Simulation summary

crystal & space group & case & measured & theory & remark & result \\
\hline
rock-salt TiC & Fm-3m & +2% uniaxial strain along [001] & unstrained TiC (Fm-3m): volume = 10.13 Å³/atom (diffraction) & DFT-PBE & - & V/N 10.3 Å3/atom \\
ZnBi2TiO6 & P4mm & - & - & PBE+D3(BJ) & - & calculated minimum vertical band gap 2.292 eV \\
HfGeO4 & P-4m2 & - & - & revPBE & doubtful: it includes the strain energy of another functional's geometry & ΔH_f -2.14 eV atom⁻¹ \\
LaHg5 & P6/mmm & - & - & DFT-PBE & - & ΔH_f -0.14 eV atom⁻¹ \\
Zn₃Cd₂MgO₆ & P3m1 & - & - & MACE-MPA-0 (machine-learned potential) & - & ΔH_f -1.59 eV atom⁻¹ \\
Ag₂W₃ & Fmmm & (100) plane strained biaxially by +1.2% & - & DFT-PBEsol & - & cell parameter a 3.124 Å; unit cell dimension b 4.496 Å; c lattice constant 23.12 Å; mass density 15.69 g cm⁻³; mean distance to the closest neighbouring atom 2.717 Å; shortest Ag–X distance (X in the first shell) 2.738 Å \\
ordered Ga₀.₅Al₀.₅Bi & P4̄m2 & - & - & MACE-MPA-0 (machine-learned potential) & - & V/N 32.9 Å3/atom \\
GeS & - & sheet, -0.75% uniaxial strain along a shortest lattice vector & - & DFT-PBE & - & cell parameter a 3.610 Å; mean distance to the closest neighbouring atom 2.427 Å; out-of-plane distance between the outermost atoms 2.577 Å; shortest S–X distance (X in the first shell) 2.427 Å; longest S bond length in the first coordination shell 2.453 Å; resulting in-plane strain in the transverse direction 1.007 % \\